Computed values

compound, symmetry, method, average volume per atom [Å³ per atom], expt.
SiGe, C2/m, DFT (PBE), 22.1, -
BiSb3Te6, No. 6, PBE+D3(BJ), 32.1, -
YAuTi2O6, Pmn21, DFT (PBEsol), 11.7, -
ordered Hf0.5Zr0.5Sn0.5Ge0.5O4, No. 6, DFT (PBE), 12.1, -
GeSe2O6, No. 14, r2SCAN meta-GGA, 14.2, -
zinc-blende GaN, -, r2SCAN meta-GGA, 11.4, GaN (P63mc): volume = 11.52 Å³/atom (diffraction)
Ga3Al2P5, Cm, GFN1-xTB (tight binding), 22.1, -
Na2Cd3Se3S, R3m, DFT (PBEsol), 26.8, -
WC-type VN, -, PET-OMat-S (machine-learned potential), 8.6, "VN (Fm-3m): volume = 8.82 Å³/atom (293 K, diffraction)"
ZrSn3Se2S6, No. 12, r²SCAN+D3(BJ), 23.8, -
Zn2SSe, P63mc, DFT (PBEsol), 20.7, -
β-Sn3N4, P63/m, DFT (PBEsol), 16.6, -
ordered Sn0.5Ge0.5Sb2Te4, No. 8, PBE+D3(BJ), 31.0, -
ordered Ga0.5Al0.5N, No. 156, PET-OMAD-S (machine-learned potential), 10.9, -
Ni3O4, No. 227, CHGNet 0.3.0 (machine-learned potential), 10.3, -
ordered ScAl0.5Ga0.5O3, No. 146, SevenNet-0 (machine-learned potential), 10.6, -
HfTiO4, P21, MACE-MPA-0+D3(BJ) (machine-learned potential), 10.6, -
ordered Rb0.5K0.5Ba3, No. 187, r2SCAN meta-GGA, 70.9, -
MgH2MoO5, P-1, MACE-MPA-0 (machine-learned potential), 12.6, volume = 11.79 Å³/atom (diffraction)
Ga3PAs2, Imm2, MACE-MPA-0 (machine-learned potential), 22.6, -
cubic SrSnO3, No. 221, MACE-MPA-0+D3(BJ) (machine-learned potential), 13.6, SrSnO3 (Pnma): volume = 13.07 Å³/atom (diffraction)
CdZnGeO4, No. 51, DFT-LDA, 11.4, -
TaW2N3, Pm, rev-vdW-DF2, 10.4, -
ordered Ta0.5Nb0.5C, No. 187, DFT-LDA, 11.1, -